First-principles data

Compound & Symmetry & Case & measured & Method & Remark & Result \\
\hline
W3SiC4 & P-43m & - & - & PET-OMat-S (machine-learned potential) & - & cell volume per atom 12.4 Å³ per atom \\
ZnCd7S2Se2Te4 & Pm & - & - & Stillinger-Weber (force field) & - & B_0 51 GPa \\
Sb2SeTe2 & R3m & nanosheet, number of layers: 3 & - & PBE+D3(BJ) & doubtful & electron affinity 5.13 eV \\
TiNbO4 & Imm2 & (100) surface, 5.9 Å film & - & DFT-r2SCAN & doubtful: it includes the strain energy of another functional's geometry & surface energy σ 0.45 J/m² \\
CoNiSi4 & Pmmn & neutral Co vacancy, 24-atom cell & - & DFT (LDA) & - & DOS near E_F (about ±0.4 eV) 0.237 states/eV per atom \\
MoRuAl4 & Cmmm & - & - & DFT-PBE & - & B_0 149 GPa \\
niobium disulphide (NbS2) & P6_3/mmc & nanosheet, number of layers: 4 & - & DFT (LDA) & - & WF 6.36 eV \\
NiPt & R-3m & (10-10) surface, 4.6 Å film & - & DFT-PBEsol & - & mean NN distance 2.469 Å; film thickness (nucleus to nucleus) 3.393 Å; closest atom–atom distance 2.434 Å \\
NaLiSc2F8 & P2/m & - & - & SevenNet-0 (machine-learned potential) & - & VRH shear modulus G 15.65 GPa; Hill-averaged Young's modulus 43.15 GPa; highest Γ-point phonon frequency of the simulation cell 495.6 1/cm; Hill-averaged Poisson ratio 0.379; aggregate compressional wave velocity V_P 5.093 km s⁻¹; S-wave velocity of the polycrystalline material 2.249 km s⁻¹ \\
InGa3Al2N6 & P3m1 & neutral Ga vacancy (site 2 of 3), 36-atom cell & - & DFT-PBE & doubtful: the moment doesn't fit the electron count, so bands are partly filled on this k-mesh & M_tot per cell 2.881 Bohr magnetons; largest local magnetic moment (spin contribution) 0.472 Bohr magnetons \\
Al2SbP & R3m & (11-20) facet, t_film = 6.2 Å & - & MACE-MPA-0 (machine-learned potential) & - & surface energy σ 0.53 J/m² \\
Sn3Ge3SeS2Te3 & Cm & - & - & DFT-PBEsol & - & S-wave velocity of the polycrystalline material 2.185 km s⁻¹; elastic-constant Debye temperature T_D 244.7 K \\
MgCd5Se3Te3 & P3m1 & P substituting for Te (next to 3 Cd and 1 Mg), 1 in 9 & - & DFT-PBEsol & - & length of lattice vector a 4.395 Å; cell length c 21.76 Å; mean distance between the dopant and its 4 nearest neighbours 2.483 Å; change in cell volume per atom -2.073 % \\
sphalerite zinc telluride & - & - & volume = 28.08 Å³/atom (diffraction) & DFT-PBE & - & cell volume per atom 29.5 Å³ per atom \\
HfTiVN3 & P3m1 & - & - & DFT-PBEsol & - & length of lattice vector a 3.039 Å; cell length c 7.301 Å \\
Ga3AlAs4 & Cm & (010) surface, 10.2 Å film & - & DFT-PBE & - & E_vac − E_VBM 5.19 eV \\